DFT results

r2SCAN run on LaPt3 (Pm-3m, #221) finished: V/N = 18.7 Å3/atom; vs measured: volume 16.91 Å³/atom (diffraction)
r²SCAN+rVV10 with HSE06 band edges run on single-layer WSi2N4 in contact with Ru(10-11) (remark: this method failed a lab check: a barrier's change between two contacts, against spectra) finished: Schottky barrier height for electrons = 0.618 eV, Schottky barrier height for holes = 2.08 eV
r²SCAN+rVV10 run on As3Ba5Br (P6_3/mcm, #193) finished: magnetic moment = 0.00 μB/atom
HSE06+SOC run on In0.9375Ga0.0625As/InAs0.5P0.5 on In0.875Al0.125As(001) finished: CBM of InAs0.5P0.5 relative to In0.9375Ga0.0625As = 0.235 eV, VBM of In0.9375Ga0.0625As relative to InAs0.5P0.5 = 0.186 eV, calculated energy gap of In0.9375Ga0.0625As = 0.322 eV, calculated energy gap of InAs0.5P0.5 = 0.743 eV
r²SCAN+rVV10 with HSE06 band edges run on Bi4Se3(0001)/MoO3(100) Schottky contact (remark: this method failed a lab check: a barrier's change between two metals on one substrate) finished: Schottky barrier height for electrons = 0.279 eV, Schottky barrier height for holes = 2.92 eV
r2SCAN run on AlHoNi4 (Cmmm, #65) finished: enthalpy of formation = -0.52 eV atom⁻¹
r²SCAN+rVV10 with HSE06 band edges run on CaO(100) on Sc2O3(100) finished: VBM of CaO relative to Sc2O3 = 0.693 eV, CBM of CaO relative to Sc2O3 = 0.319 eV
r²SCAN+rVV10 run on LaPd3(100) on top of SrS(100) (remark: this method failed a lab check: work of separation) finished: W_sep = 1.28 J/m²
r²SCAN+rVV10 run on NbC(100) on top of ErMg(110) finished: W_sep = 2.69 J/m², shortest interatomic distance across the interface = 2.26 angstrom, contact potential difference Φ(NbC) − Φ(ErMg) = -0.0809 eV
r²SCAN+rVV10 with HSE06 band edges run on monolayer MoxW1−xSe2 (x = 0.75) stacked on monolayer PtSeTe finished: CBM of Mo0.75W0.25Se2 relative to PtSeTe = 0.0249 eV
r²SCAN+rVV10 run on tetragonal MoO2(101) on top of Si2N2O(100) finished: shortest interatomic distance across the interface = 1.67 angstrom
HSE06 run on GaGeN3Sr (P2_1, #4) finished: calculated smallest direct band-gap energy Eg,dir = 3.70 eV, calculated energy gap including spin-orbit interaction = 3.68 eV